Simulation summary

At the HSE06 level, K2TaNbO6 (Pm) (no spin) shows an atomic volume of 12.8 Å³ per atom.
At the r²SCAN level, monoclinic LiMg₂ZnInO₅ (Cm, monoclinic) shows a ρ_calc of 5.29 g/cm^3, a formation energy with respect to competing phases of 34 meV/atom and an atomisation energy per atom of 4.56 eV per atom.
According to r2SCAN+rVV10, triclinic MgNiIn₄Al₄F₃₀ (P1̄, triclinic) has a ρ_calc of 4.33 g/cm^3, a formation energy with respect to competing phases of 14 meV/atom and an atomisation energy per atom of 4.67 eV per atom.
According to HSE06, tetragonal Ag₁₆Be₈Ge₇RuO₃₂ (I4̄, tetragonal) has a heat of formation of -1.31 eV per atom.
At the r²SCAN level, rhombohedral Eu₃Sc₄O₉ (R3, rhombohedral) shows an energy gain of the FM state over the most stable alternative spin configuration of 4 meV per magnetic atom.
According to r2SCAN+rVV10, trigonal Be₂PoTe (P3m1, trigonal) has a ρ_calc of 6.22 g/cm^3, a formation energy with respect to competing phases of 13 meV/atom and an atomisation energy per atom of 3.46 eV per atom.
At the r2SCAN+rVV10 level, rhombohedral ZnAlPSe (R3m, rhombohedral) shows a formation energy with respect to competing phases of 18 meV/atom.
At the r²SCAN level, Ca6Ni16Si7 (R3m) shows a heat of formation of -0.46 eV per atom.
At the r2SCAN+rVV10 level, KNa7(C2O4)4 (P1) shows an atomic volume of 11.8 Å³ per atom.
According to HSE06, orthorhombic Nb₃Cl₇ (Cmce, orthorhombic) has a calculated minimum vertical gap between the valence and conduction bands of 1.41 eV.
According to r²SCAN, the (01-12) surface of Y5Cu4Bi3 (P-3m1) has a surface energy σ of 0.85 J/m2.
At the r²SCAN level, tetragonal RhIr₃Si₂ (P4̄m2, tetragonal) shows an atomic volume of 14.6 Å³ per atom.
According to r²SCAN, the (310) surface of cubic TaPd₁₂ (Im3̄, cubic) has a surface energy σ of 1.66 J/m2.
At the r²SCAN level, orthorhombic Tm₃AlO₆ (Cmc2₁, orthorhombic) shows a ρ_calc of 8.46 g/cm^3 and a formation energy with respect to competing phases of 24 meV/atom.
At the HSE06 level, monoclinic MgZnAs₂ (P2₁/c, monoclinic) shows a calculated minimum vertical gap between the valence and conduction bands of 1.58 eV and a calculated Eg (with SOC) of 1.25 eV.
At the HSE06 level, Nb2O2F3 (C2/c) shows a calculated minimum vertical gap between the valence and conduction bands of 1.42 eV and a calculated Eg (with SOC) of 1.02 eV.
At the PBEsol level, the (11-22) surface of U2Co3Be (P63/mmc) (no spin) shows a surface energy σ of 2.56 J/m2.
At the G0W0 from r2SCAN level, Sr4YBi2AlO12 (P-1) shows a calculated minimum direct gap minus fundamental gap from G0W0, excluding exciton binding of 0.11 eV.
At the r²SCAN level, the neutral selenium vacancy (V(Se)) in hexagonal Sr₂MgCdAs₂Se (P6₃mc, hexagonal) shows a total magnetic moment difference (cell with one vacancy minus perfect cell) of 0.00 Bohr magnetons.
At the r²SCAN level, Ta2V4O15 (P4/n) shows a ρ_calc of 5.03 g/cm^3, a formation energy with respect to competing phases of 40 meV/atom and an atomisation energy per atom of 6.35 eV per atom.
According to PBEsol, the (10-1) surface of CsRbPdGe2 (P-1) has an electron work function of 2.22 eV.
At the G0W0 from r2SCAN level, tetragonal InGaN₂ (P4̄m2, tetragonal) (start: r²SCAN) shows a min. Eg^dir (G0W0, r2SCAN start) of 1.10 eV and an Eg,dir − Eg (G0W0 on r2SCAN) of 0.00 eV. When In0.5Ga0.5N (alloy, wurtzite, P63mc) is measured, the band gap is 1.75 eV (film, 295 K, optical absorption).
At the PBEsol level, tetragonal Al₂MoO₆ (P4₂/mnm, tetragonal) shows a heat of formation of -2.55 eV per atom.
According to r2SCAN+rVV10, Pb6Y2HfSn2Te13 (P-1) has an atomic volume of 34.5 Å³ per atom.
According to r²SCAN, rhombohedral NaHf₂Be₃ (R3̄m, rhombohedral) has a heat of formation of 0.02 eV per atom.
According to r2SCAN+U, orthorhombic cobalt(III) oxide (Fddd, orthorhombic) has a compression modulus of 193 GPa.
According to r²SCAN, Ta4Ru5 (I4/mmm) (remark: the magnetic order is undecided) has a net magnetization of 0.15 μ_B/atom.
According to r2SCAN+rVV10, trigonal Al₂Cr₂O₉ (P3̄m1, trigonal) has an atomic volume of 16.9 Å³ per atom.
At the r²SCAN level, the (201̄) surface of monoclinic K₂TiO₂(O₂) (C2/c, monoclinic) shows a surface energy σ of 0.49 J/m2.
At the r2SCAN+rVV10 level, orthorhombic PbGa₂S₄ (Fddd, orthorhombic) shows a ρ_calc of 4.90 g/cm^3, a formation energy with respect to competing phases of -15 meV/atom and an atomisation energy per atom of 3.89 eV per atom. In experiments on it, the density is 4.858 g/cm³ (orthorhombic, single crystal, calculated from X-ray cell).
According to HSE06, AgBeAlTe3 (Cc) has a calculated E_gap of 2.52 eV.
At the r²SCAN level, monoclinic TaIr₄Si (P2₁/m, monoclinic) shows a ρ_calc of 18.59 g/cm^3, a formation energy with respect to competing phases of 101 meV/atom, an atomisation energy per atom of 7.50 eV per atom and an electronic density of states at the Fermi level N(EF) of 0.37 per eV per atom.